HSE06 run on tetragonal Pt2 Sr1 Zr1 (space group P4/mmm, no. 123) (remark: without LO-TO splitting) finished: highest zone-center phonon = 191 cm-1
GGA-PBEsol run on monoclinic As1 Ge5 Nb3 (space group C2, no. 5) (remark: without LO-TO splitting) finished: highest zone-center phonon = 266 cm-1
GFN1-xTB (tight binding) run on trigonal S3 Se2 Te1 Ti3 (space group P3m1, no. 156) (remark: doubtful: it relaxed to a cell whose proportions differ from the given one's by over 8%; without LO-TO splitting) finished: highest zone-center phonon = 360 cm-1
PET-MAD-S 1.6 (machine-learned potential) run on monoclinic Br4 Cs1 In1 Rb2 (space group P2/m, no. 10) (remark: without LO-TO splitting) finished: highest zone-center phonon = 102 cm-1
SevenNet-l3i5+D3(BJ) (machine-learned potential) run on In4GaP2Sb3 (space group R3m) (remark: without LO-TO splitting) finished: highest zone-center phonon = 358 cm-1
r²SCAN run on YMn2Sn2 (space group I4/mmm) (remark: not the ground state; without LO-TO splitting) finished: highest zone-center phonon = 208 cm-1
N12 run on tetragonal Al1 Cu1 I4 (space group I-4, no. 82) (remark: without LO-TO splitting) finished: highest zone-center phonon = 328 cm-1
GGA-PBEsol run on cassiterite (SnO2), biaxially strained by +1.2% in the (110) plane (remark: without LO-TO splitting) finished: highest zone-center phonon = 714 cm-1 [experiment: unstrained SnO2 (rutile, P42/mnm): highest zone-centre phonon = 782 cm⁻¹ (single crystal, B2g)]
LDA run on orthorhombic O1 Ti2 Zr1 (space group Cmmm, no. 65) (remark: without LO-TO splitting) finished: highest zone-center phonon = 562 cm-1
r2SCAN+D3(BJ) run on monoclinic Ag1 As1 Ba4 (space group P2/m, no. 10) (remark: without LO-TO splitting) finished: highest zone-center phonon = 131 cm-1
r²SCAN run on cubic Ag1 Ba1 Bi1 Sr1 (space group F-43m, no. 216), biaxially strained by +4.5% in the (111) plane (remark: without LO-TO splitting) finished: highest zone-center phonon = 101 cm-1
GGA-PBEsol run on Si-III, uniaxially strained by +3% along [001] (remark: doubtful: differences from other cells or methods may come from unequal k-meshes, smearings or other settings; without LO-TO splitting) finished: highest zone-center phonon = 452 cm-1 [experiment: unstrained Si (diamond cubic, Fd-3m): highest zone-centre phonon = 520 cm⁻¹ (single crystal, micro-Raman)]
SevenNet-l3i5 (machine-learned potential) run on IrRuGe (space group P-62m) (remark: without LO-TO splitting) finished: highest zone-center phonon = 292 cm-1
r²SCAN run on orthorhombic Nb6 Ti1 Zr2 (space group Fmmm, no. 69) (remark: without LO-TO splitting) finished: highest zone-center phonon = 187 cm-1
r2SCAN+D3(BJ)-ATM run on monoclinic F6 Hf1 Mg1 (space group C2/m, no. 12) (remark: without LO-TO splitting) finished: highest zone-center phonon = 662 cm-1
PET-MAD-S 1.6 (machine-learned potential) run on Hg4SeTe3 (space group P-4m2) (remark: without LO-TO splitting) finished: highest zone-center phonon = 143 cm-1